{"compound": "SnGe₅", "space_group": "#8", "method": "MACE-MPA-0 (machine-learned potential)", "volume per atom [Å³ per atom]": 25.2}
{"compound": "Ti₃InGa₂", "space_group": "#123", "method": "PET-OMAD-S (machine-learned potential)", "remark": "without LO-TO splitting", "ω_max(Γ) [cm-1]": 261}
{"compound": "ordered TaAs₀.₇₅P₁.₂₅", "space_group": "#1", "method": "r²SCAN", "compression modulus [GPa]": 161}
{"compound": "tin disulfide", "space_group": "#33", "experimental value": "SnS2 (P-3m1): band gap = 2.22 eV (single crystal, n-type, grown by chlorine vapor transport)", "method": "LDA", "calculated energy gap [eV]": 1.66}
{"compound": "CaCu₂Se₂", "space_group": "#164", "method": "MACE-MPA-0 (machine-learned potential)", "wavenumber of the lowest-lying optical phonon at the Brillouin zone centre (negative if imaginary) [cm-1]": 44.85}
{"compound": "TiSn₂Se₆", "space_group": "#162", "method": "r2SCAN+D3(BJ)", "volume per atom [Å³ per atom]": 25.1}
{"compound": "Pd₃InSnSe₂", "space_group": "#166", "method": "GGA-PBEsol", "wavenumber of the lowest-lying optical phonon at the Brillouin zone centre (negative if imaginary) [cm-1]": 34.76, "basal-plane ρe-ph at 300 K [μΩ·cm]": 98.44, "phonon-limited resistivity along the c axis at 300 K [μΩ·cm]": 140.0, "total EPC strength λ": 1.189, "conduction-electron mean free path at 300 K [nm]": 1.747}
{"compound": "NbW2TiC4", "space_group": "Cmm2", "method": "r²SCAN", "enthalpy of formation [eV per atom]": -0.19}
{"compound": "TiPd₂", "space_group": "#139", "system": "under uniaxial strain of -1% in the [001] direction", "experimental value": "unstrained TiPd2 (MoSi2 type, I4/mmm): a = 3.24, c = 8.48 Å", "method": "r²SCAN", "unit-cell parameter a [Å]": 3.259, "cell parameter along the c axis [Å]": 8.581, "density ρ [g/cm^3]": 9.502, "average nearest-neighbor distance ⟨dNN⟩ [Å]": 2.673, "minimum first-shell distance around Pd [Å]": 2.673, "longest Pd bond length in the first coordination shell [Å]": 3.259}
{"compound": "Sc₂AlN₃", "space_group": "#12", "method": "GGA-PBEsol", "remark": "without LO-TO splitting", "ω_max(Γ) [cm-1]": 737}
{"compound": "Sc₂HfVO", "space_group": "#123", "method": "r²SCAN", "remark": "not the ground state", "magnetization M [μ_B/atom]": 0.38}
{"compound": "Ge2N2O", "space_group": "Imm2", "system": "+0.8% biaxial strain in the (001) plane", "method": "PBEsol on HSE06 bands+SOC", "direction-averaged μe at 300 K [cm²/Vs]": 226.8, "300 K electron mobility averaged within the strain plane [cm²/Vs]": 227.1, "300 K electron mobility, perpendicular to the plane of strain [cm²/Vs]": 226.2}
{"compound": "CsYCdBr₆", "space_group": "#149", "method": "GGA-PBEsol", "Hill shear modulus [GPa]": 4.36, "VRH-averaged elastic modulus E [GPa]": 11.71, "stiffness matrix element C11 [GPa]": 23.44, "stiffness matrix element C12 [GPa]": 11.98, "stiffness matrix element C13 [GPa]": 9.61}
{"compound": "Pt₇Ni", "space_group": "#225", "system": "ε_biax = +1% in the (001) plane", "method": "GGA-PBEsol", "remark": "doubtful", "magnetization M [μ_B/atom]": 0.23}
{"compound": "FeNiPt₈", "space_group": "#10", "method": "HSE", "calculated energy gap [eV]": 0.00}
{"compound": "Cu6TeSe6", "space_group": "R-3m", "method": "HSE", "calculated energy gap [eV]": 0.00}
{"compound": "PNO", "space_group": "I212121", "system": "+0.8% uniaxial strain along [100]", "method": "GGA-PBEsol", "wavenumber of the lowest-lying optical phonon at the Brillouin zone centre (negative if imaginary) [cm-1]": 212.7, "ε∞ (isotropic average)": 3.221, "orientationally averaged refractive index in the long-wavelength limit": 1.795}
{"compound": "SrCu₂O₃", "space_group": "#59", "system": "under uniaxial strain of -1% in the [001] direction", "method": "BEEF-vdW", "density of states N(E) averaged over approximately EF ± 0.4 eV [states/eV per atom]": 0.328, "E_strained − E_unstrained [meV/atom]": 0.528, "σ_uniaxial (tensile > 0) [GPa]": -0.917}
{"compound": "TaW2Ti", "space_group": "Pm", "method": "HSE12s", "density of states N(E) averaged over approximately EF ± 0.2 eV [states/eV per atom]": 0.741, "Fermi-surface average of vF [10⁵ m/s]": 4.731}
{"compound": "Sc₂Co₃Ir", "space_group": "#166", "method": "r²SCAN", "density of states N(E) averaged over approximately EF ± 0.2 eV [states/eV per atom]": 1.083, "Hill shear modulus [GPa]": 80.14, "VRH-averaged elastic modulus E [GPa]": 211.1, "stiffness matrix element C11 [GPa]": 297.7, "stiffness matrix element C12 [GPa]": 133.8, "stiffness matrix element C13 [GPa]": 138.5}
{"compound": "Ca₄Cu₃AuGa₂", "space_group": "#8", "system": "ε_biax = -1% in the (001) plane", "method": "GGA-PBEsol", "wavenumber of the lowest-lying optical phonon at the Brillouin zone centre (negative if imaginary) [cm-1]": 63.59}
{"compound": "TiNb₂Ru", "space_group": "#216", "system": "at 9 gigapascals", "method": "r²SCAN", "unit-cell parameter a [Å]": 6.277, "density ρ [g/cm^3]": 8.989, "average nearest-neighbor distance ⟨dNN⟩ [Å]": 2.718, "average of the 8 shortest interatomic distances from the Nb site [Å]": 2.718}
{"compound": "Pt3Ni2Cu", "space_group": "P4/mmm", "method": "r²SCAN", "remark": "doubtful", "Hill shear modulus [GPa]": 89.21, "VRH-averaged elastic modulus E [GPa]": 236.4, "stiffness matrix element C11 [GPa]": 364.9, "stiffness matrix element C12 [GPa]": 140.8, "stiffness matrix element C13 [GPa]": 187.9, "stiffness matrix element C33 [GPa]": 271.3}
{"compound": "NaAgAl₂S₄", "space_group": "#82", "system": "ε_biax = -2% in the (001) plane", "method": "r²SCAN", "remark": "without LO-TO splitting", "ω_max(Γ) [cm-1]": 444}
{"compound": "LaEuPo₂", "space_group": "#123", "method": "GGA-PBEsol", "compression modulus [GPa]": 46}
{"compound": "AgPtPd₂", "space_group": "#123", "method": "r²SCAN", "basal-plane ρe-ph at 300 K [μΩ·cm]": 7.918, "phonon-limited resistivity along the c axis at 300 K [μΩ·cm]": 6.357, "total EPC strength λ": 0.324, "conduction-electron mean free path at 300 K [nm]": 14.39}
{"compound": "chalcopyrite zinc germanium arsenide", "system": "at 2 gigapascals", "experimental value": "ZnGeAs2 (I-42d) at ambient pressure: volume = 22.40 Å³/atom (diffraction)", "method": "r2SCAN+rVV10", "volume per atom [Å³ per atom]": 21.7}
{"compound": "Ga₃BN₄", "space_group": "#215", "method": "PET-OMAD-S (machine-learned potential)", "enthalpy of formation [eV per atom]": -0.61}
{"compound": "LaNi₂Al₃", "space_group": "#191", "experimental value": "LaNi2Al3 (Cmcm): volume = 17.06 Å³/atom (diffraction)", "method": "LDA", "volume per atom [Å³ per atom]": 16.1}
{"compound": "TaMoIrPt", "space_group": "#47", "method": "GGA-PBEsol", "compression modulus [GPa]": 306}
{"compound": "RbKTl₂In₄Te₄", "space_group": "#12", "method": "SevenNet-l3i5 (machine-learned potential)", "Hill shear modulus [GPa]": 2.43, "VRH-averaged elastic modulus E [GPa]": 6.92, "Poisson's ratio (Hill)": 0.421, "longitudinal acoustic velocity (polycrystalline average) [km/s]": 1.759, "shear sound speed (polycrystalline) [km/s]": 0.650, "Debye characteristic temperature from elastic data [K]": 66.47}
{"compound": "Zn₂Mg₂SeTe₃", "space_group": "#160", "system": "under uniaxial strain of +1% in the [112̄0] direction", "method": "r²SCAN", "E_strained − E_unstrained [meV/atom]": 0.498, "σ_uniaxial (tensile > 0) [GPa]": 0.541}